First-principles data

Al3PO7 (R3m) by BEEF-vdW => E_form -2.86 eV per atom
La2WN4 (Fddd) by PET-MAD-S 1.6+D3(BJ) (machine-learned potential) => volume 16.8 Å³ per atom
BiSbSTe2 (Cm), +2% uniaxial strain along [010], other dimensions held by r2SCAN+D3(BJ) => ΔE vs. the undeformed cell 2.955 meV per atom, σ (uniaxial, tension positive) 1.518 GPa
HfTiCSb (P6_3mc) by HISS+SOC => volume 15.8 Å³ per atom
CaSO2 (Aea2) by LDA => volume 13.4 Å³ per atom
Ag2InGaSe4 (I-4) by optB86b-vdW (remark: doubtful: the gap is so narrow that the bands may be crossed or inverted) => computed minimum direct band gap 0.111 eV; vs measured: AgGa0.5In0.5Se2 (alloy, I-42d): band gap = 1.4 eV (optical transmission edge)
InGa3P3As (P3m1) by GGA-PBEsol => volume 22.0 Å³ per atom
ordered Mg0.5Cd0.5S (R3m), +0.5% uniaxial strain along [0001] by GGA-PBEsol (remark: without LO-TO splitting) => highest phonon wavenumber at q = 0 (without LO–TO splitting) 333 1/cm
Sb2Te2SeS (P-1) by PET-OMAD-S+D3(BJ) (machine-learned potential) (remark: doubtful) => formation energy referenced to the C2/m phases of SbTeSe and SbTeS 4.356 meV per atom
Sr2Nb2O7 (C2/m) by HSE06 => a-axis lattice constant 6.942 angstrom, lattice constant b 10.26 angstrom, cell length c 5.615 angstrom, volumetric mass density 4.018 g cm⁻³, mean nearest-neighbor separation 1.956 angstrom, interaxial angle β in the conventional cell 102.1 °; vs measured: Sr2Nb2O7 (Cmc21): density = 5.206 g/cm³ (from XRD lattice parameters)
ordered Rb1.5K0.5S (P-4m2) by GGA-PBEsol => elastic tensor component C33 32.42 GPa, elastic tensor component C44 6.90 GPa, isotropic Poisson ratio (VRH) 0.303, longitudinal sound speed in the polycrystalline material 3.276 km s⁻¹, transverse elastic wave velocity in the polycrystal 1.741 km s⁻¹, Debye temperature (elastic) 174.4 K
TiRh4Pt (F-43m) by r²SCAN => near-Fermi-level density of states (DOS, window half-width ≈ 0.2 eV) 1.446 states/eV per atom
ordered Ba0.25Sr0.75O (Pm-3m), +2% biaxial strain in the (001) plane by HISS => volume 18.6 Å³ per atom
ordered Cd0.5Zn0.5Se (R3m), +2% biaxial strain in the (0001) plane, other dimensions held by r²SCAN => computed band gap 1.13 eV; vs measured: unstrained Cd0.5Zn0.5Se (alloy, F-43m): band gap = 2.1 eV (experimental value quoted from Adachi's 2009 compilation)
AuCu2Zn (Pmmm) by optB88-vdW => mean carrier speed at the Fermi energy 10.06 10⁵ m/s
Fe2TaGe (Fm-3m) by GGA-PBEsol => volumetric mass density 12.09 g cm⁻³, mean nearest-neighbor separation 2.535 angstrom, a-axis lattice constant 5.854 angstrom, mean distance d_avg of the 8 nearest atoms from the Ta site 2.535 angstrom